SrAu3Ge (P4/nmm): theory against experiment

Lattice constant a
- experiment: 6.264 Å (173 K, diffraction)
- experiment: 6.264 Å (P4/nmm superstructure of CeMg2Si2 type, 298 K)
- calculated, r²SCAN: 6.32 Å

Volume
- experiment: 21.61 Å³/atom (173 K, diffraction)
- calculated, PBEsol: 21.51 Å³/atom
- calculated, SevenNet-0 (machine-learned potential): 23.18 Å³/atom
- calculated, r²SCAN: 22.14 Å³/atom
- calculated, PBE: 22.82 Å³/atom
- calculated, HSE06: 22.36 Å³/atom

Lattice constant c
- experiment: 5.494 Å (295 K, diffraction)
- experiment: 5.508 Å (173 K, diffraction)
- calculated, r²SCAN: 5.542 Å